First-principles data

r2SCAN+rVV10 gives orthorhombic PdAu5 (Cmmm) (lattice parameters set to NiAu5 values) a density of electronic states g(E) within roughly 0.2 eV on either side of the Fermi level of 0.292 states/eV per atom.
MACE-MPA-0+D3(BJ) (machine-learned potential) predicts that monoclinic sodium triniobate (NaNb3O8) (C2/c) has a mean atomic volume of 12.5 Å3/atom. When NaNb3O8 (Pmmn) is measured, the volume is 14.05 Å³/atom (diffraction).
HSE06 predicts that trigonal Au2SnInSb (P3m1) (remark: doubtful: it relaxed to a cell whose proportions differ from the given one's by over 8%) has an E_f of -0.06 eV atom⁻¹.
LDA gives Cs2AgTlCl4F2 (I4/mmm) (remark: doubtful: it includes the strain energy of another functional's geometry) an E_f of -1.67 eV atom⁻¹.
r2SCAN gives YCo3B2 (P6/mmm) a mass per unit volume of 7.457 g/cm^3, a mean nearest-neighbour (NN) spacing of 2.203 angstrom, a lattice parameter a of 4.999 angstrom, a unit-cell parameter c of 2.956 angstrom and a mean distance between the yttrium site and the 20 closest atoms of 2.904 angstrom. Experiment gives it a = 5.051, c = 3.035 Å (diffraction).
PBEsol gives LaPd2Ga (P63/mmc) (remark: without LO-TO splitting) a maximum zone-center phonon frequency (no LO-TO splitting) of 188 cm⁻¹.
PET-MAD-S 1.6 (machine-learned potential) gives CdAlF6 (R-3) an E_f of -2.78 eV atom⁻¹.
r2SCAN predicts that rhombohedral Pb3SnS3Se (R3m) has a frequency of the lowest Γ-point optical mode (negative values denote imaginary frequencies) of -45.04 cm⁻¹.
optB86b-vdW gives HfNbZn6 (P4/mmm) an E_f of -0.18 eV atom⁻¹.
HSE06 gives antiperovskite SnY3C (remark: doubtful: it includes the strain energy of another functional's geometry) an E_f of -0.79 eV atom⁻¹.
BEEF-vdW predicts that Ta2W4Mo (R-3m) has a density of electronic states g(E) within roughly 0.2 eV on either side of the Fermi level of 0.400 states/eV per atom.
r2SCAN gives YVB4 (P6/mmm) a ρλ figure of merit for c-axis transport of 33.33 10⁻¹⁶ Ω m².
LDA (VWN) predicts that cubic Co2FeAl (Fm-3m) (-3% biaxial strain in (001), no Poisson relaxation) has a net spin moment of 1.18 μB per atom. As measured, unstrained Co2FeAl (L2_1, Fm-3m) has a saturation moment per atom of 1.32 μB (4 K).
PBEsol+DMFT gives Sc5Co4Ni (P4/mmm) a max. long-lived d moment (PM state) of 0.326 μ_B, an instantaneous d-shell moment (maximum over sites) of 1.439 μ_B and a quasiparticle mass renormalization of 1.532.
MACE-MPA-0 (machine-learned potential) predicts that rhombohedral ZnHgTi2O6 (R3) has an E_f of -2.27 eV atom⁻¹.
MACE-MPA-0 (machine-learned potential) predicts that Cd3HgZnSTe4 (Cm) has an E_f of -0.43 eV atom⁻¹.